Calculated properties

Ga3AlN4 (space group P3m1) | PBEsol | average volume per atom 11.1 Å³/atom
Na3SbSeS3 (space group R3m, #160), -1.5% (0001) biaxial strain | r2SCAN | average volume per atom 23.6 Å³/atom
Ge2Sb2Se2Te3 (space group Cm, #8), +1.2% (001) biaxial strain | PBEsol | average volume per atom 28.5 Å³/atom
BaCaSn2O6 (space group P4/mmm, #123) | r2SCAN | average volume per atom 13.5 Å³/atom
Al2AsSb (space group P-4m2) | PET-OMat-S (machine-learned potential) | average volume per atom 26.8 Å³/atom
Sc4YAlN6 (space group C2, #5) | r2SCAN | average volume per atom 11.5 Å³/atom
WHg3 (space group I4/mmm, #139) | PBE | average volume per atom 20.3 Å³/atom
W2Se3S (space group Cm, #8) | PBE+D3(BJ) | average volume per atom 19.3 Å³/atom
MoWO6 (space group P4mm, #99) | PBEsol | average volume per atom 13.9 Å³/atom
rock-salt SnSe (space group Fm-3m) | PBE | average volume per atom 28.2 Å³/atom [measured: volume = 27.27 Å³/atom (diffraction)]
Ga2AlAs3 (space group Cm, #8) | PET-OMat-S (machine-learned potential) | average volume per atom 23.7 Å³/atom
spinel Y2CdS4 (space group Fd-3m) | LDA | average volume per atom 24.0 Å³/atom
AlN (space group F-43m), -0.8% biaxial strain in the (001) plane | PBE | average volume per atom 10.6 Å³/atom [measured: unstrained AlN (P63mc): volume = 10.43 Å³/atom (diffraction)]
Sb2STe2 (space group Cm, #8), 1.5 GPa | r²SCAN+D3(BJ) | average volume per atom 28.9 Å³/atom
CsCu3S2 (space group C2/m) | PBEsol+D3(BJ) | average volume per atom 17.8 Å³/atom
CoFe3B4 (space group Pm, #6), -2.4% (010) biaxial strain | MACE-MPA-0 (machine-learned potential) | average volume per atom 7.6 Å³/atom
V3Fe3Co2 (space group P-4m2), -0.5% biaxial strain in the (001) plane | PBEsol | average volume per atom 11.3 Å³/atom
La2NiZnSb4 (space group P-4m2), at 4 GPa | PET-OMat-S (machine-learned potential) | average volume per atom 23.8 Å³/atom
MoC (space group P4/nmm, #129), 10 GPa | PBEsol | average volume per atom 9.9 Å³/atom
Fe2CoNiB2 (space group Pma2, #28) | PET-OMat-S (machine-learned potential) | average volume per atom 8.9 Å³/atom
TiVC2 (space group Pmmm, #47) | PBEsol | average volume per atom 9.6 Å³/atom
4H diamond (C) (space group P6_3/mmc, #194) | MACE-MPA-0 (machine-learned potential) | average volume per atom 5.8 Å³/atom [measured: C (Fd-3m): volume = 5.67 Å³/atom (323 K, diffraction)]
CaSe2 (space group I4/mmm, #139) | PET-MAD-S 1.6+D3(BJ) (machine-learned potential) | average volume per atom 26.1 Å³/atom
Y2TaNbO8 (space group C2, #5) | MACE-MPA-0 (machine-learned potential) | average volume per atom 12.8 Å³/atom